Calculated properties

PdPb2 [I4/mcm] was studied in DFT-r2SCAN, where its mean atomic volume equals 23.6 Å³/atom. In experiments on it, the volume is 22.95 Å³/atom (diffraction).
Within PBE0, NaGe3P3 [Pmc21] is found to have a mean atomic volume of 22.9 Å³/atom. When it is measured, the volume is 22.51 Å³/atom (93 K, diffraction).
BaHgS2 [Pmc21] was studied in r2SCANh, where its mean atomic volume equals 28.4 Å³/atom. As measured, it has a volume of 27.86 Å³/atom (296 K, diffraction).
delafossite CuFeO2 [R-3m] was studied in DFT-r2SCAN, where its mean atomic volume equals 11.3 Å³/atom. As measured, it has a volume of 11.41 Å³/atom (diffraction).
CuSO4·5H2O [P-1] was studied in r2SCAN+D4, where its mean atomic volume equals 8.3 Å³/atom. As measured, it has a volume of 8.54 Å³/atom (100 K, diffraction).
Within DFT-HSE06, A-type praseodymium(III) oxide is found to have a mean atomic volume of 15.9 Å³/atom. Experiment gives Pr2O3 (P321) a volume of 15.40 Å³/atom (diffraction).
monoclinic K<sub>2</sub>Mo<sub>3</sub>O<sub>10</sub> (potassium trimolybdate) [#15] was studied in revPBE (remark: it relaxed far from the starting structure), where its mean atomic volume equals 19.5 Å³/atom. Experiment gives it a volume of 16.02 Å³/atom (diffraction).
Within DFT-r2SCAN, monoclinic RbInS<sub>2</sub> [#15] is found to have a mean atomic volume of 30.2 Å³/atom. When it is measured, the volume is 29.33 Å³/atom (diffraction).
orthorhombic ZnSO<sub>4</sub>·7H<sub>2</sub>O [#19] was studied in B3LYP, where its mean atomic volume equals 9.3 Å³/atom.
Na2SO3 [P-3] was studied in PBE0, where its mean atomic volume equals 13.3 Å³/atom. In the lab, it shows a volume of 13.10 Å³/atom (diffraction).
bixbyite indium(III) oxide was studied in PBE+D3, where its mean atomic volume equals 13.4 Å³/atom. In the lab, In2O3 (Ia-3) shows a volume of 12.94 Å³/atom (diffraction).
Within AM05, rock salt tin(II) telluride is found to have a mean atomic volume of 31.2 Å³/atom. Experimentally, it has a volume of 31.55 Å³/atom (diffraction).
B2 LuIr was studied in DFT (LDA), where its mean atomic volume equals 17.7 Å³/atom. Measurements on it find a volume of 18.46 Å³/atom (diffraction).
orthoferrite SmFeO<sub>3</sub> [#62] was studied in DFT-r2SCAN, where its mean atomic volume equals 11.6 Å³/atom. Experimentally, it has a volume of 11.63 Å³/atom (diffraction).
chalcopyrite zinc tin arsenide [#122] was studied in r2SCANh, where its mean atomic volume equals 25.1 Å³/atom. Measurements on it find a volume of 25.04 Å³/atom (diffraction).
cubic NbFeSb (niobium iron antimonide) [#216] was studied in PBE0, where its mean atomic volume equals 16.9 Å³/atom.
ZnAl2O4 spinel [Fd-3m] was studied in vdW-DF3-opt2, where its mean atomic volume equals 9.6 Å³/atom. Experiment gives it a volume of 9.44 Å³/atom (diffraction).
Within r2SCAN0, monoclinic CaAlSiN<sub>3</sub> (CASN) [#9] is found to have a mean atomic volume of 11.5 Å³/atom.
Within RPBE, orthorhombic EuF<sub>3</sub> (europium(III) fluoride) [#62] (remark: it relaxed far from the starting structure) is found to have a mean atomic volume of 14.9 Å³/atom. Experimentally, it has a volume of 12.74 Å³/atom (diffraction).
triclinic Hg<sub>7</sub>InS<sub>6</sub>Cl<sub>5</sub> [#2] was studied in BLYP (remark: it relaxed far from the starting structure), where its mean atomic volume equals 31.8 Å³/atom. In the lab, Hg7InS6Cl5 (P-1) shows a volume of 25.02 Å³/atom (293 K, diffraction).
Within DFT-PBEsol, triclinic copper tungstate is found to have a mean atomic volume of 11.1 Å³/atom. Experimentally, it has a volume of 11.02 Å³/atom (diffraction).
pseudowollastonite-type strontium metasilicate was studied in BEEF-vdW, where its mean atomic volume equals 15.5 Å³/atom. When it is measured, the volume is 14.87 Å³/atom (293 K, diffraction).
CdIn2S4 [Fd-3m] was studied in LAK, where its mean atomic volume equals 24.0 Å³/atom. When CdIn2S4 (Fd-3m) is measured, the volume is 22.48 Å³/atom (diffraction).
Within DFT-PBE, Ni2Mo3O8 [P63mc] is found to have a mean atomic volume of 11.1 Å³/atom.
alpha-germanium telluride [#160] was studied in DFT-r2SCAN, where its mean atomic volume equals 28.0 Å³/atom. Experiment gives GeTe (Fm-3m) a volume of 27.16 Å³/atom (diffraction).
monoclinic Cu<sub>2</sub>O(SO<sub>4</sub>) (copper oxysulfate) [#12] was studied in revPBE, where its mean atomic volume equals 13.2 Å³/atom. In experiments on it, the volume is 11.94 Å³/atom (diffraction).
Within DFT-PBE, tetragonal CsInCl<sub>3</sub> [#87] (remark: it relaxed far from the starting structure) is found to have a mean atomic volume of 34.5 Å³/atom.
Within vdW-DF3-opt2, cubic GdIn<sub>3</sub> [#221] is found to have a mean atomic volume of 24.7 Å³/atom.
Within AM05, layered perovskite lanthanum dititanate [#4] is found to have a mean atomic volume of 12.5 Å³/atom. When it is measured, the volume is 12.65 Å³/atom (diffraction).
Within rVV10, orthorhombic Cs<sub>2</sub>Sb [#62] is found to have a mean atomic volume of 48.4 Å³/atom. As measured, it has a volume of 46.27 Å³/atom (diffraction).
perovskite YTiO<sub>3</sub> [#62] was studied in vdW-DF3-opt2, where its mean atomic volume equals 11.4 Å³/atom. Experimentally, YTiO3 (Pnma) has a volume of 11.55 Å³/atom (293 K, diffraction).
orthorhombic BiTaO<sub>4</sub> (bismuth tantalate) [#52] was studied in rVV10, where its mean atomic volume equals 14.3 Å³/atom. Measurements on BiTaO4 (Pnna) find a volume of 13.72 Å³/atom (diffraction).